We ran r2SCAN+D3 on B-type samarium(III) oxide and found that its unit-cell edge length a is 14.159 Å, its lattice constant b is 3.608 Å, its c-axis length is 8.830 Å and its β angle is 99.79 degrees. Measurements on it find a = 14.16, b = 3.621, c = 8.84 Å (powder X-ray diffraction, on the paper's own axes). We ran RPBE on Heusler GaTiNi$_{2}$ (Fm$\bar{3}$m, #225) and found that its spin moment of nickel is 0.00 Bohr magnetons and its spin moment of titanium is 0.00 Bohr magnetons. When rock-salt NaBr (Fm-3m) is calculated with PBE0, the total (electronic + ionic) dielectric constant is 6.7. When it is measured, the static permittivity is 6.4 (NaCl type, infrared reflectivity oscillator fit). We ran HSEsol on monoclinic digallium triselenide and found that its calculated smallest direct band-gap energy E$_{g}$,dir is 2.10 eV. Experimentally, it has a band gap of 2.28 eV (optical absorption edge). When galena (lead sulphide) (Fm$\bar{3}$m, #225) is calculated with HSEsol, the average volume per atom is 25.6 Å³/atom. Measurements on PbS (Fm-3m) find a volume of 25.86 Å³/atom (120 K, diffraction). We ran r2SCAN meta-GGA on L12 scandium trialuminide and found that its unit-cell edge length a is 4.089 Å. In the lab, it shows a = 4.103 Å (L12 ordered cubic, 300 K). We ran RPBE on copper iron disulfide (I$\bar{4}$2d, #122) and found that its average volume per atom is 18.8 Å³/atom. In experiments on it, the volume is 18.22 Å³/atom (diffraction). When Pd2HfIn (Fm-3m) is calculated with DFT (PBE), the average volume per atom is 18.0 Å³/atom.